DFT results

rVV10 predicts that V8TeSe3 (I4mm, no. 107) has a formation energy of -0.32 eV per atom.
PBEsol predicts that ruthenium aluminide (RuAl) (I41/amd, no. 141) has a formation energy of -0.31 eV per atom. As measured, RuAl (Pm-3m) has a formation enthalpy of -124 kJ/mol (give or take 0.017, by direct synthesis calorimetry).
r2SCAN gives TaAg2 (Cmcm, no. 63) a density of states within about 0.4 eV of the Fermi level of 0.553 states/eV per atom, a shear modulus (Hill average) of 40.25 GPa, a Young's modulus (Hill average) of 110.9 GPa, a highest zone-centre vibration of the computed cell of 181.1 cm⁻¹, a Poisson's ratio (Hill average) of 0.377 and a longitudinal speed of sound in a polycrystal of 4.002 km/s.
r2SCAN gives Ta2CrFe (Fm-3m, no. 225) (+2% equibiaxial strain in (001)) a lowest optical phonon at the zone centre (negative if imaginary) of 158.5 cm⁻¹.
r²SCAN+D3(BJ) gives orthorhombic antimony triselenide (-2% equibiaxial strain in (010)) a volume of 26.9 Å³ per atom. Experiment gives unstrained Sb2Se3 (Pnma) a volume of 26.92 Å³/atom (diffraction).
PBEsol+D3(BJ) gives Sn4SiGe3 (Cm) (+1% uniaxial strain along [001]) an energy relative to the unstrained cell of 0.706 meV/atom and a uniaxial stress, positive in tension of 0.759 GPa.
r²SCAN+rVV10 gives Au3Ag2 (C2/m, no. 12) (at a pressure of 8 GPa) a density of states within about 0.2 eV of the Fermi level of 0.241 states/eV per atom.
r2SCAN predicts that Mo2RuIr5Al4 (I4/mmm, no. 139) ([100] axis strained uniaxially by -0.8%) has a density of states within about 0.4 eV of the Fermi level of 0.288 states/eV per atom, an energy relative to the unstrained cell of 1.040 meV/atom and a uniaxial stress, positive in tension of -3.004 GPa.